First-principles data

According to WC, a neutral missing O atom (next to 2 Al and 1 Sc) in ScAl3O6 in Cm (calculated in a cell of 30 atoms) has a calculated maximum bandgap in the neighbourhood of the Fermi energy of 1.885 eV and a calculated energy of the lowest unoccupied state relative to the highest occupied state of 1.579 eV.

According to HSE06@PBE, ordered Ge1.5Si1.5N4 in P-6 has a calculated maximum bandgap in the neighbourhood of the Fermi energy of 4.607 eV and a calculated energy of the lowest unoccupied state relative to the highest occupied state of 4.607 eV.

According to PBEsol, Bi on the Mo site in ordered W0.5Mo0.5SSe in P-6m2 (on 1 of 4 sublattice sites) has a calculated maximum bandgap in the neighbourhood of the Fermi energy of 0.403 eV and a calculated energy of the lowest unoccupied state relative to the highest occupied state of 0.000 eV. In experiments on W0.5Mo0.5SSe (alloy, P63/mmc), the optical gap is 1.74 eV (nanostructure, UV-Vis absorbance).

According to HSE06+D3(BJ)-ATM, a neutral O vacancy in 2H-GaCuO2 in P63/mmc (32-atom cell) has a calculated maximum bandgap in the neighbourhood of the Fermi energy of 2.240 eV and a calculated energy of the lowest unoccupied state relative to the highest occupied state of 2.240 eV. As measured, undoped GaCuO2 (phase not stated) has an optical gap of 3.6 eV (direct absorption edge, at F and L points).

According to PBE+D3(BJ), Ga on the Ge site in ilmenite-type ZnGeO3 in R-3 (25% Ga doping) has a calculated maximum bandgap in the neighbourhood of the Fermi energy of 1.959 eV and a calculated energy of the lowest unoccupied state relative to the highest occupied state of 0.000 eV.

At the PBEsol+D3 level, SiC in P3m1 shows a calculated maximum bandgap in the neighbourhood of the Fermi energy of 1.618 eV and a calculated energy of the lowest unoccupied state relative to the highest occupied state of 1.618 eV. Experiment gives SiC (phase not stated) a band gap of 2.3 eV (298 K, one of two polymorphs).

According to PBE, MgCu2SnTe4 in I-4 has a calculated maximum bandgap in the neighbourhood of the Fermi energy of 0.323 eV and a calculated energy of the lowest unoccupied state relative to the highest occupied state of 0.000 eV.

At the PBE level, Zn on the Co site in Na3CoO3 in I-43m (on 1 of 4 sublattice sites) shows a calculated maximum bandgap in the neighbourhood of the Fermi energy of 0.507 eV and a calculated energy of the lowest unoccupied state relative to the highest occupied state of 0.000 eV.

According to r²SCAN+rVV10, Ba substituting for K in KPd2O3 in R-3m (1 in 8) has a calculated maximum bandgap in the neighbourhood of the Fermi energy of 0.400 eV and a calculated energy of the lowest unoccupied state relative to the highest occupied state of 0.000 eV.

According to HSE06, Hf on the Nb site in ordered LiTa0.5Nb0.5O3 in R-3 (on 1 of 4 sublattice sites) has a calculated maximum bandgap in the neighbourhood of the Fermi energy of 3.879 eV, a calculated energy of the lowest unoccupied state relative to the highest occupied state of 0.000 eV and a highest spin magnetic moment among all atomic sites of 0.072 Bohr magnetons.

According to PBEsol, ordered CuGa0.5In0.5O2 in P-3m1 has a calculated maximum bandgap in the neighbourhood of the Fermi energy of 0.467 eV and a calculated energy of the lowest unoccupied state relative to the highest occupied state of 0.467 eV.

At the PBE+D4 level, Si on the B site in chalcopyrite CuBS2 (doped with 12.5% silicon, biaxially strained by +0.5% in the ordered crystal's own (001) plane) shows a calculated maximum bandgap in the neighbourhood of the Fermi energy of 1.673 eV and a calculated energy of the lowest unoccupied state relative to the highest occupied state of 0.000 eV. When CuBS2 (I-42d) is measured, the optical gap is 3.61 eV (at an unstated temperature, by diffuse reflectance, on a powder).